{"formula": "CsCl-type BaO", "sg": "Pm-3m", "xc": "B1WC", "cell volume per atom [Å3/atom]": 17.4}
{"formula": "Ag5 As2 Cu1 S8", "sg": "#5", "xc": "SevenNet-0 (machine-learned potential)", "cell volume per atom [Å3/atom]": 22.5}
{"formula": "Cd1 Pb3 Se1 Te3", "sg": "#8", "case": "biaxially strained by +1% in the (001) plane", "xc": "DFT-PBEsol", "cell volume per atom [Å3/atom]": 30.8}
{"formula": "Al2 Ru3 Si1", "sg": "#65", "case": "biaxially strained by +3% in the (100) plane", "xc": "MACE-MPA-0 (machine-learned potential)", "cell volume per atom [Å3/atom]": 13.8}
{"formula": "C8H6N2O2S4", "sg": "#2", "case": "at a pressure of 6 GPa", "xc": "PET-OMat-S+D3(BJ) (machine-learned potential)", "cell volume per atom [Å3/atom]": 9.6, "measured": "C8H6N2O2S4 (P-1) at ambient pressure: volume = 12.81 Å³/atom (298 K, diffraction)"}
{"formula": "C4 Nb5 Zr1", "sg": "#156", "xc": "DFT-PBEsol", "cell volume per atom [Å3/atom]": 13.4}
{"formula": "Mo9 Ta3 W4", "sg": "#221", "xc": "DFT (r2SCAN)", "cell volume per atom [Å3/atom]": 16.1}
{"formula": "Cu2ZnSnS4", "sg": "P-42c", "xc": "DFT-PBEsol", "cell volume per atom [Å3/atom]": 19.4, "measured": "Cu2ZnSnS4 (I-4): volume = 20.02 Å³/atom (293 K, diffraction)"}
{"formula": "Au2 Ge1 Hg1 S3 Se1", "sg": "#8", "xc": "PET-OMAD-S (machine-learned potential)", "cell volume per atom [Å3/atom]": 22.7}
{"formula": "S1 Se3 Sn4", "sg": "#12", "case": "uniaxial strain ∥ [001]: -2.4%", "xc": "MS0", "cell volume per atom [Å3/atom]": 26.1}
{"formula": "Eu1 In1 Zn1", "sg": "#44", "case": "biaxially strained by +0.8% in the (001) plane", "xc": "DFT (r2SCAN)", "cell volume per atom [Å3/atom]": 25.3}
{"formula": "Bi1 Sb1 Se3", "sg": "#6", "xc": "MACE-MPA-0 (machine-learned potential)", "cell volume per atom [Å3/atom]": 31.7}